First-principles data

Al5P4As (space group I-4m2) was studied in SevenNet-0 (machine-learned potential) (remark: without LO-TO splitting), where its highest optical phonon frequency at Γ equals 422 cm⁻¹. Experimentally, Sb2Te3 (R-3m) has a highest zone-centre phonon of 165 cm⁻¹ (rhombohedral, Raman spectroscopy). Sb2Te3 (space group R-3m) was studied in LDA (remark: without LO-TO splitting), where its highest optical phonon frequency at Γ equals 168 cm⁻¹. As measured, unstrained NiS (R3m) has a highest zone-centre phonon of 370 cm⁻¹ (Raman). Within GGA-PBE, alpha-NiS (space group P63/mmc) (+3.6% shear strain between [11-20] and [1-100]) (remark: without LO-TO splitting) is found to have a highest optical phonon frequency at Γ of 274 cm⁻¹. Within GGA-PBE, PtRbCsI6 (space group F-43m) (remark: without LO-TO splitting) is found to have a highest optical phonon frequency at Γ of 176 cm⁻¹. ordered Sn0.5Ge0.5S (space group Cm) was studied in LDA (remark: without LO-TO splitting), where its highest optical phonon frequency at Γ equals 239 cm⁻¹. LiSbTe2 (space group R-3m) was studied in PBE+D3 (remark: without LO-TO splitting), where its highest optical phonon frequency at Γ equals 218 cm⁻¹. Experiment gives SiO2 (rutile (stishovite), P42/mnm) a highest zone-centre phonon of 967 cm⁻¹ (Raman scattering). SiO2 (space group I-42d) was studied in GGA-PBE (remark: without LO-TO splitting), where its highest optical phonon frequency at Γ equals 1087 cm⁻¹. Within SevenNet-0 (machine-learned potential), HfZnO3 (space group R3c) (remark: without LO-TO splitting) is found to have a highest optical phonon frequency at Γ of 729 cm⁻¹.